First-principles data

Formula; Space group; System; experimental value; Theory; Remark; Highest optical phonon frequency at Γ [cm⁻¹]
B20 CoSi; -; -; highest zone-centre phonon = 423.4 cm⁻¹ (B20 cubic, single crystal, 40 K, inelastic neutron scattering); PET-OMat-S (machine-learned potential); without LO-TO splitting; 427
ZrCo₂; Fd3̄m; -; -; DFT-PBEsol; without LO-TO splitting; 313
rock-salt RbCl; Fm-3m; -; RbCl (Fm-3m): highest zone-centre phonon = 118 cm⁻¹ (film, far-infrared transmission); MS2; without LO-TO splitting; 117
Cd₃ZnSeTe₃; R3m; -; -; Stillinger-Weber (force field); without LO-TO splitting; 266
Cr₃CN₂; P3̄m1; -; -; MACE-MPA-0 (machine-learned potential); without LO-TO splitting; 551
Zr₂Mo₂InTe₈; Imm2; -; -; MACE-MPA-0 (machine-learned potential); without LO-TO splitting; 202
ordered Mg₀.₅Zn₀.₅O; P3m1; -; -; MACE-MPA-0 (machine-learned potential); without LO-TO splitting; 507
BaNbO₃; Pm3̄m; under 20 GPa; -; PET-MAD-S 1.6 (machine-learned potential); without LO-TO splitting; 689
WS2; -; sheet; -; Stillinger-Weber (force field); without LO-TO splitting; 486
Hf₃Co₃GeSi₂; P6̄; -; -; SevenNet-l3i5 (machine-learned potential); without LO-TO splitting; 361
Mg2H2O3; -; sheet; -; DFT-PBEsol; without LO-TO splitting; 3842
HfVCSi; R3m; -; -; MACE-MPA-0 (machine-learned potential); without LO-TO splitting; 483
AgF; Pm3̄m; +1% biaxial strain parallel to (001); unstrained AgF (Fm-3m): zone-centre TO phonon = 176 cm⁻¹ (low temperature); DFT-PBEsol; without LO-TO splitting; 153
Ca₃CTe; Pm3̄m; -; -; TPSS; without LO-TO splitting; 347
Ca6PAsCl6; P4/mmm; -; -; PET-OMAD-S (machine-learned potential); without LO-TO splitting; 290
YTaO4; I-4m2; -; YTaO4 (M fergusonite (monoclinic)): highest zone-centre phonon = 825 cm⁻¹ (Raman-active modes only, Raman spectroscopy); DFT (LDA); without LO-TO splitting; 722
TiS₂; P3̄m1; -2.4% biaxial strain parallel to (0001); -; GFN1-xTB (tight binding); "doubtful: it relaxed to a cell whose proportions differ from the given one's by over 8%; without LO-TO splitting"; 324
NaNbO₃; R3m; -; -; DFT-PBE; without LO-TO splitting; 617
PdFe; P3̄m1; -; -; PET-OMat-S (machine-learned potential); without LO-TO splitting; 245
Sc3AlN4; P-43m; +0.75% uniaxial strain along [110]; -; DFT-r2SCAN; without LO-TO splitting; 637
tetragonal WSi₂; -; -1.5% biaxial strain parallel to (100); WSi2 (I4/mmm): highest zone-centre phonon = 450 cm⁻¹ (film, Raman scattering); AM05; without LO-TO splitting; 480
cubic Laves phase HfCr₂; -; -; -; PET-MAD-S 1.6 (machine-learned potential); without LO-TO splitting; 310
ordered Hg₀.₅Zn₀.₅S; P6₃mc; [112̄0] axis strained by +2.4%, remaining dimensions unchanged; -; DFT-PBEsol; without LO-TO splitting; 319
ordered Ta₀.₅Nb₀.₅Mo; Pmmm; -; -; PET-OMat-S (machine-learned potential); without LO-TO splitting; 246
Se; P3₁21; -; highest zone-centre phonon = 236 cm⁻¹ (chain-structured selenium, powder, Raman spectroscopy); PBE+D3(BJ); without LO-TO splitting; 203
CsCl-type PdLi; -; -; -; PET-OMAD-S (machine-learned potential); without LO-TO splitting; 388
LiPdGa₂; Fm3̄m; under 5 GPa; -; DFT-r2SCAN; without LO-TO splitting; 380
YAl₃N₄; Pm3̄m; at the lattice parameters of ScAl₃N₄; -; DFT-PBEsol; without LO-TO splitting; 868
SnC7; Cm; -; -; GFN1-xTB (tight binding); "doubtful: it relaxed to a cell whose proportions differ from the given one's by over 8%; without LO-TO splitting"; 1385
CaMg2Sb2; P-3m1; -0.75% biaxial strain in the (0001) plane; -; DFT-PBEsol; without LO-TO splitting; 246
cubic BaTiO3; Pm-3m; +0.5% uniaxial strain along [110]; unstrained BaTiO3 (P4mm): highest zone-centre phonon = 519 cm⁻¹ (polycrystal, Raman); rigid-ion Morse (force field); without LO-TO splitting; 643
ordered Sc₀.₅In₀.₅N; P4/mmm; uniaxial strain ε = +0.5% along [110]; -; DFT-PBEsol; without LO-TO splitting; 510